Calculated properties

Within anisotropic Eliashberg theory in r2SCAN, La2Ru4BP3 [P4mm, tetragonal] is found to have a superconducting transition temperature from anisotropic Eliashberg theory with the r2SCAN functional of 1.5 K.
the yttrium aluminum germanide YAlGe [Cmcm, orthorhombic] was studied in r2SCAN, where its V/N equals 20 Å^3/atom. Experimentally, YAlGe (Cmcm) has a volume of 20.31 Å³/atom (diffraction).
RhAu3Sn4 [P2/m] was studied in r2SCAN+rVV10, where its V/N equals 21 Å^3/atom.
Within r2SCAN+rVV10, the lithium calcium yttrium nitride LiCaYN2 [P3m1, trigonal] is found to have a V/N of 14 Å^3/atom.
yttrium sulfide [C2/m, monoclinic] was studied in PBEsol, where its constant-volume pressure rise per kelvin at 300 K from DFT-PBEsol equals 1.48 MPa/K and its absolute value of the thermal pressure coefficient at 300 K (PBEsol) equals 1.48 MPa/K.
the thallium indium tin sulfide TlInSn2S4 [C2/m, monoclinic] was studied in r2SCAN, of the electrons alone, at long wavelengths, where its double refraction equals 0.098 and its real part of the refractive index equals 3.196.
SbSiTe3 [R-3, rhombohedral] was studied in optB86b-vdW, where its V/N equals 32 Å^3/atom.
the radium gallium selenide Ra3Ga2Se6 [C2/c, monoclinic] was studied in r2SCAN+rVV10, where its enthalpy of formation equals -1.6 eV atom⁻¹.
Mg3TeF4 [P-4m2, tetragonal] was studied in HSE06, where its calculated E_gap equals 2.4 eV.
Within r2SCAN+rVV10, PdP4S5 [Cm] is found to have a V/N of 24 Å^3/atom.
WSb2O6 [P21] was studied in HSE06, where its calculated E_gap equals 2.7 eV. Experiment gives WSb2O6 (P-1) a band gap of 2.42 eV (nanostructure, UV-vis absorption edge of a suspension).
Sr2SF2 [P-3m1, trigonal] was studied in optB86b-vdW, where its signed distance to the hull of all other phases (positive above) equals 26 meV per atom.
the potassium gold germanide KAu3Ge [P4mm, tetragonal] was studied in r2SCAN with spin-orbit coupling, where its average spin splitting at the Fermi level (r2SCAN) equals 142 meV.
Within LDA, Li4CeSn2 intermetallic [R-3m, rhombohedral] is found to have a ρ of 4.72 g cm⁻³.
Pt4Ag4Hg [I4/mmm] was studied in r2SCAN, where its ρ equals 15.73 g cm⁻³, its signed distance to the hull of all other phases (positive above) equals 70 meV per atom, its cohesive energy (E_coh) equals 3.87 eV atom⁻¹ and its N(EF) equals 0.42 per eV per atom.
Sr2AgPI2 [P-3m1, trigonal] was studied in r2SCAN+rVV10, where its enthalpy of formation equals -1.4 eV atom⁻¹.
Within PBEsol, the calcium tin antimonide Ca5SnSb2 [I4/mcm, tetragonal] is found to have a net spin moment of 0.0 μB/atom.
RbPSe2 [Imm2, orthorhombic] was studied in HSE06, where its calculated E_gap equals 2.0 eV.
the lanthanum silver tantalum oxide LaAgTa2O7 [I-4m2, tetragonal] was studied in r2SCAN, where its maximum thickness-extensional electromechanical coupling k_t² equals 0.5 %, its highest longitudinal piezoelectric stress constant equals 0.47 C m⁻² and its hydrostatic piezoelectric coefficient dh equals 0.0 pC/N.
Within r2SCAN, ZnC4O4 [C2/m] is found to have a ρ of 3.01 g cm⁻³, a signed distance to the hull of all other phases (positive above) of 403 meV per atom and a cohesive energy (E_coh) of 5.51 eV atom⁻¹.
B11 TiAu [P4/nmm, tetragonal] was studied in r2SCAN, where its enthalpy of formation equals -0.5 eV atom⁻¹.
LiBa2YPb2 intermetallic [P-4m2, tetragonal] was studied in r2SCAN with spin-orbit coupling, where its signed inversion gap at the r2SCAN level (positive if normal, negative if inverted) equals 0.01 eV.
the sodium magnesium chloride Na2Mg3Cl8 [R-3m, rhombohedral] was studied in r2SCAN, where its enthalpy of formation equals -2.1 eV atom⁻¹.
Within r2SCAN, antiperovskite Sc3AlC [Pm-3m] (remark: only rough, in a semimetal) is found to have a ratio of the second-largest to the largest principal plasma energy of 1.